DFT results

ordered Hf₀.₅Zr₀.₅S₂ (P3̄m1), -1.5% uniaxial strain along [1-100] by PBE+D3(BJ) => average volume per atom 21 Å³ per atom
R8 silicon (R3̄) by MACE-MPA-0 (machine-learned potential) (remark: doubtful: this method may have relaxed the cell to another structure than the given one) => average volume per atom 18 Å³ per atom [lab value: Si (Fd-3m): volume = 20.02 Å³/atom (298 K, diffraction)]
CoPd (P3m1) by SevenNet-l3i5 (machine-learned potential) => average volume per atom 13 Å³ per atom
Mn₂O₃ (dimanganese trioxide) (R3̄c), no spin by GGA-PBEsol => average volume per atom 8 Å³ per atom [lab value: Mn2O3 (Ia-3): volume = 10.48 Å³/atom (diffraction)]
ordered Cd₀.₅Zn₀.₅O (P4̄m2) by PET-MAD-S 1.6 (machine-learned potential) => average volume per atom 14 Å³ per atom
ordered Nb₀.₂₅Ta₀.₇₅Si (Pmmm), at 20 GPa by GGA-PBEsol => average volume per atom 14 Å³ per atom
Ni₃CoSi₈ (Cmmm), +1.5% uniaxial strain along [001] by GFN1-xTB (tight binding) => average volume per atom 15 Å³ per atom
WIrO₅ (Amm2), -1.6% biaxial strain in the (001) plane by r²SCAN => average volume per atom 13 Å³ per atom
wurtzite zinc(II) selenide (P6₃mc) by MACE-MPA-0+D3(BJ) (machine-learned potential) => average volume per atom 23 Å³ per atom [lab value: volume = 22.39 Å³/atom (diffraction)]
GaY₂N₃ (P3̄m1), at 10 GPa by r²SCAN => average volume per atom 12 Å³ per atom
Ga2BAsSb2 (I-4m2) by PET-MAD-S 1.6 (machine-learned potential) => average volume per atom 19 Å³ per atom
Sn₄Cu (Ccce), -1.5% biaxial strain in the (010) plane by GGA-PBEsol (remark: doubtful: the k-mesh, or the interpolation on it, may be too coarse) => average volume per atom 23 Å³ per atom